Simulation summary

| compound | symmetry | system | theory | remark | phonon-limited resistivity at 300 K [μΩ cm] | measured |
|---|---|---|---|---|---|---|
| NiAuSn2 | P-3m1 | - | DFT-PBEsol | - | 10.6 | - |
| Zr2AgAl | No. 123 | - | DFT (r2SCAN) | - | 34.7 | - |
| Ca2MgGa3 | No. 166 | same cell size and shape as Ca2MgAl3 | DFT-PBEsol | - | 17.4 | - |
| TiRu3B | No. 221 | - | DFT-PBEsol | - | 16.0 | - |
| Hf4Mo | R-3m | - | DFT (r2SCAN) | - | 37.5 | - |
| CaY3 | No. 187 | - | DFT (r2SCAN) | doubtful | 227.5 | - |
| WMoIrRh | No. 47 | - | DFT-PBEsol | - | 7.0 | - |
| Pt2Si | No. 139 | +2% strain along [001], no Poisson relaxation | DFT (r2SCAN) | - | 4.4 | Pt2Si (I4/mmm): resistivity 35.2 μΩ cm (film, 295 K, four-point probe) |